{"formula": "NaCl-type mercury(II) telluride", "xc": "r²SCAN", "V/N [Å³ per atom]": 28.3, "expt.": "HgTe (F-43m): volume 34.01 Å³/atom (diffraction)"}
{"formula": "tetragonal WHf3CN3", "sg": "P4mm, #99", "xc": "PET-OMAD-S (machine-learned potential)", "V/N [Å³ per atom]": 11.2}